Calculated properties

r²SCAN predicts that CaGa2O4 (space group P21/c) has a lattice thermal conductivity along the a axis at 300 K from the Boltzmann transport equation with r2SCAN of 2.13 W/(m K), a b-axis κ_l at T = 300 K obtained by solving the BTE with the r²SCAN functional of 2.22 W/(m K), a lattice thermal conductivity κ_L in the c direction at 300 K from the phonon BTE with the r2SCAN functional of 2.42 W/(m K), a phonon MFP at 50% of cumulative κ_L at 300 K from the Boltzmann transport equation with r2SCAN of 29.4 nm, a Tr(κ_L)/3 of the isotopically pure material at 300 K (BTE, r2SCAN functional) of 2.26 W/(m K) and a four-phonon scattering rate of heat-carrying phonons normalized to their total rate at 300 K (Boltzmann equation, r2SCAN functional) of 13.6 %. r²SCAN gives Sr6ScAl(BO3)6 (space group R-3) a lattice thermal conductivity along the a axis at 300 K from the Boltzmann transport equation with r2SCAN of 2.63 W/(m K), a b-axis κ_l at T = 300 K obtained by solving the BTE with the r²SCAN functional of 2.63 W/(m K), a lattice thermal conductivity κ_L in the c direction at 300 K from the phonon BTE with the r2SCAN functional of 3.47 W/(m K), a phonon MFP at 50% of cumulative κ_L at 300 K from the Boltzmann transport equation with r2SCAN of 25.5 nm, a Tr(κ_L)/3 of the isotopically pure material at 300 K (BTE, r2SCAN functional) of 2.93 W/(m K) and a four-phonon scattering rate of heat-carrying phonons normalized to their total rate at 300 K (Boltzmann equation, r2SCAN functional) of 5.9 %. r²SCAN predicts that Ba5Al6O14 (space group Cmc21) has a lattice thermal conductivity along the a axis at 300 K from the Boltzmann transport equation with r2SCAN of 2.93 W/(m K), a b-axis κ_l at T = 300 K obtained by solving the BTE with the r²SCAN functional of 3.49 W/(m K), a lattice thermal conductivity κ_L in the c direction at 300 K from the phonon BTE with the r2SCAN functional of 2.54 W/(m K), a phonon MFP at 50% of cumulative κ_L at 300 K from the Boltzmann transport equation with r2SCAN of 50.8 nm, a Tr(κ_L)/3 of the isotopically pure material at 300 K (BTE, r2SCAN functional) of 2.99 W/(m K) and a four-phonon scattering rate of heat-carrying phonons normalized to their total rate at 300 K (Boltzmann equation, r2SCAN functional) of 5.2 %. r²SCAN predicts that Mg3CdO4 (space group Pmn21) has a lattice thermal conductivity along the a axis at 300 K from the Boltzmann transport equation with r2SCAN of 20.72 W/(m K), a b-axis κ_l at T = 300 K obtained by solving the BTE with the r²SCAN functional of 18.24 W/(m K), a lattice thermal conductivity κ_L in the c direction at 300 K from the phonon BTE with the r2SCAN functional of 25.23 W/(m K), a phonon MFP at 50% of cumulative κ_L at 300 K from the Boltzmann transport equation with r2SCAN of 195.2 nm, a Tr(κ_L)/3 of the isotopically pure material at 300 K (BTE, r2SCAN functional) of 22.27 W/(m K) and a four-phonon scattering rate of heat-carrying phonons normalized to their total rate at 300 K (Boltzmann equation, r2SCAN functional) of 5.6 %. r²SCAN predicts that Pr3ScO6 (space group R-3) has a lattice thermal conductivity along the a axis at 300 K from the Boltzmann transport equation with r2SCAN of 7.79 W/(m K), a b-axis κ_l at T = 300 K obtained by solving the BTE with the r²SCAN functional of 7.79 W/(m K), a lattice thermal conductivity κ_L in the c direction at 300 K from the phonon BTE with the r2SCAN functional of 6.79 W/(m K), a phonon MFP at 50% of cumulative κ_L at 300 K from the Boltzmann transport equation with r2SCAN of 91.8 nm, a Tr(κ_L)/3 of the isotopically pure material at 300 K (BTE, r2SCAN functional) of 7.45 W/(m K) and a four-phonon scattering rate of heat-carrying phonons normalized to their total rate at 300 K (Boltzmann equation, r2SCAN functional) of 2.6 %. r²SCAN predicts that PbSb2O6-type SrSb2O6 (space group P-31m) has a lattice thermal conductivity along the a axis at 300 K from the Boltzmann transport equation with r2SCAN of 13.01 W/(m K), a b-axis κ_l at T = 300 K obtained by solving the BTE with the r²SCAN functional of 13.01 W/(m K), a lattice thermal conductivity κ_L in the c direction at 300 K from the phonon BTE with the r2SCAN functional of 4.90 W/(m K), a phonon MFP at 50% of cumulative κ_L at 300 K from the Boltzmann transport equation with r2SCAN of 37.4 nm, a Tr(κ_L)/3 of the isotopically pure material at 300 K (BTE, r2SCAN functional) of 10.37 W/(m K) and a four-phonon scattering rate of heat-carrying phonons normalized to their total rate at 300 K (Boltzmann equation, r2SCAN functional) of 4.7 %. r²SCAN gives Ga4As3P (space group P-43m) a lattice thermal conductivity along the a axis at 300 K from the Boltzmann transport equation with r2SCAN of 38.24 W/(m K), a b-axis κ_l at T = 300 K obtained by solving the BTE with the r²SCAN functional of 38.24 W/(m K), a lattice thermal conductivity κ_L in the c direction at 300 K from the phonon BTE with the r2SCAN functional of 38.24 W/(m K), a phonon MFP at 50% of cumulative κ_L at 300 K from the Boltzmann transport equation with r2SCAN of 350.3 nm, a Tr(κ_L)/3 of the isotopically pure material at 300 K (BTE, r2SCAN functional) of 38.98 W/(m K) and a four-phonon scattering rate of heat-carrying phonons normalized to their total rate at 300 K (Boltzmann equation, r2SCAN functional) of 8.9 %. r²SCAN predicts that NaAgV2O4F4 (space group P2/c) has a lattice thermal conductivity along the a axis at 300 K from the Boltzmann transport equation with r2SCAN of 1.06 W/(m K), a b-axis κ_l at T = 300 K obtained by solving the BTE with the r²SCAN functional of 0.98 W/(m K), a lattice thermal conductivity κ_L in the c direction at 300 K from the phonon BTE with the r2SCAN functional of 2.47 W/(m K), a phonon MFP at 50% of cumulative κ_L at 300 K from the Boltzmann transport equation with r2SCAN of 5.6 nm, a Tr(κ_L)/3 of the isotopically pure material at 300 K (BTE, r2SCAN functional) of 1.51 W/(m K) and a four-phonon scattering rate of heat-carrying phonons normalized to their total rate at 300 K (Boltzmann equation, r2SCAN functional) of 11.0 %. r²SCAN predicts that phenacite-type Ge3N4 has a lattice thermal conductivity along the a axis at 300 K from the Boltzmann transport equation with r2SCAN of 38.39 W/(m K), a b-axis κ_l at T = 300 K obtained by solving the BTE with the r²SCAN functional of 38.39 W/(m K), a lattice thermal conductivity κ_L in the c direction at 300 K from the phonon BTE with the r2SCAN functional of 104.25 W/(m K), a phonon MFP at 50% of cumulative κ_L at 300 K from the Boltzmann transport equation with r2SCAN of 87.5 nm, a Tr(κ_L)/3 of the isotopically pure material at 300 K (BTE, r2SCAN functional) of 69.92 W/(m K) and a four-phonon scattering rate of heat-carrying phonons normalized to their total rate at 300 K (Boltzmann equation, r2SCAN functional) of 6.6 %. r²SCAN predicts that CuAu-ordered CuGaS2 (space group P-4m2) has a lattice thermal conductivity along the a axis at 300 K from the Boltzmann transport equation with r2SCAN of 13.32 W/(m K), a b-axis κ_l at T = 300 K obtained by solving the BTE with the r²SCAN functional of 13.32 W/(m K), a lattice thermal conductivity κ_L in the c direction at 300 K from the phonon BTE with the r2SCAN functional of 10.78 W/(m K), a phonon MFP at 50% of cumulative κ_L at 300 K from the Boltzmann transport equation with r2SCAN of 175.2 nm, a Tr(κ_L)/3 of the isotopically pure material at 300 K (BTE, r2SCAN functional) of 12.62 W/(m K) and a four-phonon scattering rate of heat-carrying phonons normalized to their total rate at 300 K (Boltzmann equation, r2SCAN functional) of 14.6 %. In the lab, CuGaS2 (I-42d) shows a thermal conductivity of 9.3 W/(m K) (295 K). r2SCAN+rVV10 gives CaIn2P2 (space group P63/mmc) a lattice thermal conductivity along the a axis at 300 K from the Boltzmann transport equation with r2SCAN of 6.91 W/(m K), a b-axis κ_l at T = 300 K obtained by solving the BTE with the r²SCAN functional of 6.91 W/(m K), a lattice thermal conductivity κ_L in the c direction at 300 K from the phonon BTE with the r2SCAN functional of 5.99 W/(m K), a phonon MFP at 50% of cumulative κ_L at 300 K from the Boltzmann transport equation with r2SCAN of 96.7 nm, a Tr(κ_L)/3 of the isotopically pure material at 300 K (BTE, r2SCAN functional) of 6.63 W/(m K) and a four-phonon scattering rate of heat-carrying phonons normalized to their total rate at 300 K (Boltzmann equation, r2SCAN functional) of 5.5 %. r²SCAN gives Al2GeSe (space group I-42d) a lattice thermal conductivity along the a axis at 300 K from the Boltzmann transport equation with r2SCAN of 22.91 W/(m K), a b-axis κ_l at T = 300 K obtained by solving the BTE with the r²SCAN functional of 22.91 W/(m K), a lattice thermal conductivity κ_L in the c direction at 300 K from the phonon BTE with the r2SCAN functional of 21.62 W/(m K), a phonon MFP at 50% of cumulative κ_L at 300 K from the Boltzmann transport equation with r2SCAN of 226.8 nm, a Tr(κ_L)/3 of the isotopically pure material at 300 K (BTE, r2SCAN functional) of 23.91 W/(m K) and a four-phonon scattering rate of heat-carrying phonons normalized to their total rate at 300 K (Boltzmann equation, r2SCAN functional) of 9.3 %.